{"compound": "ZnAlPSe", "space_group": "R3m", "method": "HSE", "calculated Eg (direct) [eV]": 3.16, "calculated Eg (with SOC) [eV]": 2.81}
{"compound": "Mg-Ga compound Mg2Ga5", "space_group": "I4/mmm", "method": "r²SCAN", "K0 [GPa]": 63}
{"compound": "Sr2(PO4)I", "space_group": "P21/c", "method": "r²SCAN", "formation energy [eV per atom]": -2.96}
{"compound": "Y2Zr2N3 (yttrium zirconium nitride)", "space_group": "C2/m", "system": "H_i defect", "method": "r²SCAN", "binding energy Eb of one inserted H atom [eV]": 0.92, "volume occupied by a single inserted H atom [Å^3]": 0.5, "H-induced change in net cell magnetic moment (one atom added) [Bohr magnetons]": 0.00}
{"compound": "pyrochlore lutetium titanate", "space_group": "Fd-3m", "method": "r²SCAN", "calculated Eg (direct) [eV]": 3.14}
{"compound": "W2Mn3Si (tungsten manganese silicide)", "space_group": "P63/mmc", "system": "(10-10) facet", "method": "r²SCAN", "γ_surf [J/m2]": 2.51}
{"compound": "NaClO4·2H2O", "space_group": "P-1", "method": "r²SCAN+rVV10", "formation energy [eV per atom]": -0.88}
{"compound": "Ni13Ga9", "space_group": "C2/m", "method": "r²SCAN", "volume [Å³ per atom]": 11.9, "experiment": "volume 12.32 Å³/atom (diffraction)"}
{"compound": "GeAs4Te8", "space_group": "F-43m", "method": "r²SCAN+rVV10", "K0 [GPa]": 32}
{"compound": "Sc4PdPt2", "space_group": "R-3m", "system": "neutral Pd vacancy, Pd-rich", "method": "r²SCAN", "defect formation enthalpy ΔHf [eV]": 1.92}
{"compound": "CuHg2AlTe4 (copper mercury aluminum telluride)", "space_group": "I-4", "method": "r²SCAN", "formation energy [eV per atom]": -0.32}
{"compound": "TbNi4Si", "space_group": "Cmmm", "system": "(100) surface, no spin", "method": "r²SCAN", "γ_surf [J/m2]": 2.13}
{"compound": "Fe-Co-Al compound Fe3Co2Al3", "space_group": "R3m", "method": "r²SCAN", "volume [Å³ per atom]": 11.5}
{"compound": "Ag2HgGeS4", "space_group": "I-42m", "method": "r²SCAN", "mass per unit volume [g/cm3]": 5.53, "energy relative to competing phases [meV atom⁻¹]": 11, "cohesive energy of the solid [eV per atom]": 3.03, "experiment": "Ag2HgGeS4 (orthorhombic): density 5.629 g/cm³ (X-ray density)"}
{"compound": "Y2InN (yttrium indium nitride)", "space_group": "Cmcm", "method": "r²SCAN", "volume [Å³ per atom]": 20.5}
{"compound": "Y5Si4 (yttrium silicide)", "space_group": "P41212", "method": "r²SCAN", "volume [Å³ per atom]": 23.4}